Within r2SCAN meta-GGA, rhombohedral Ca3Pd7Ag2 in R-3m is found to have a volume-normalised absorption cross-section of a small spherical particle in water over 400–700 nm of 21 μm²/μm³ and a volume-normalised absorption cross-section of a small spherical particle in water over 700–1350 nm of 4.4 μm²/μm³. tetragonal Ca5Ag4Ga in P4/mmm was studied in r2SCAN meta-GGA, where its imaginary dielectric function ε2 (interband only) at 0.5 eV equals 58, its imaginary dielectric function ε2 (interband only) at 0.75 eV equals 25, its imaginary dielectric function ε2 (interband only) at 1 eV equals 9.4, its imaginary dielectric function ε2 (interband only) at 1.25 eV equals 6.2, its imaginary dielectric function ε2 (interband only) at 1.5 eV equals 7.6 and its imaginary dielectric function ε2 (interband only) at 2 eV equals 6.8. Within r2SCAN meta-GGA, Cu8O7 in I-4m2 (remark: metallic, and in good metals electrons carry most of the heat) is found to have a ratio of bulk to shear moduli (K/G) of 5.93, a speed of longitudinal sound waves of 5.22 km s⁻¹, a shear sound velocity of 1.94 km s⁻¹, a vm of 2.20 km s⁻¹, a TD of 293 K and a glass limit of κ_lat of 1.0 W/(m·K). Ba6Ag5Bi in Immm was studied in r2SCAN meta-GGA, where its Fermi-level density of states equals 0.79 per eV per atom. rhombohedral Bi2GeSe4 in R-3m was studied in r²SCAN+rVV10, where its ratio of bulk to shear moduli (K/G) equals 1.58, its speed of longitudinal sound waves equals 3.16 km s⁻¹, its shear sound velocity equals 1.85 km s⁻¹, its vm equals 2.05 km s⁻¹, its TD equals 203 K and its glass limit of κ_lat equals 0.42 W/(m·K). Within r²SCAN+rVV10, triclinic C16H20ClNO2 in P-1 is found to have a volume per atom of 8.5 Å³ per atom. CrH2C4PO4 in Cmce was studied in r²SCAN+rVV10, where its volume per atom equals 13.6 Å³ per atom. In the lab, CrH2C4PO4 (Cmce) shows a volume of 14.39 Å³/atom (123 K, diffraction). Within r2SCAN meta-GGA, orthorhombic Tl2Cu2SnS4 in Ibam is found to have a bulk modulus K of 38 GPa.